Computed values

According to MACE-MPA-0 (machine-learned potential), AgCu2In [P3m1, trigonal] has a bulk elastic modulus of 76 GPa.
According to GGA-PBE, 2H-AlN (-1% (10-10) biaxial strain) (remark: without LO-TO splitting) has a highest-frequency Γ mode without LO–TO splitting of 720 1/cm. In the lab, AlN (F-43m) shows a highest zone-centre phonon of 646 cm⁻¹ (film, infrared spectroscopic ellipsometry).
At the LAK level, ZnAl [R-3m] shows a calculated Eg of 0.00 eV.
According to MACE-MPA-0+D3(BJ) (machine-learned potential), MgCdZnO3 [Cm] (remark: without LO-TO splitting) has a highest-frequency Γ mode without LO–TO splitting of 522 1/cm.
According to PET-MAD-S 1.6 (machine-learned potential), In2AlNSb2 [I-4m2] has a softest optical mode frequency at q = 0 (negative if unstable) of 45.45 1/cm.
According to r²SCAN, 1T-CrSe2 has a net magnetic moment μ of 0.77 μ_B/atom.
According to HSE03, WSTe [P-3m1, trigonal] has a calculated minimum vertical band gap of 1.884 eV.
According to GGA-PBE, CrSb2 [Fdd2, orthorhombic] (-3% (010) biaxial strain) has an electronic DOS in a window of about ±0.4 eV centered on the Fermi energy of 0.350 states/eV per atom, a maximum local spin moment of 2.521 μ_B and a mean in-plane stress (negative in compression) of -5.059 GPa. Experimentally, unstrained CrSb2 (marcasite/loellingite type, Pnnm) has an ordered moment of 1.94 μB (for Cr, 4 K, neutron diffraction).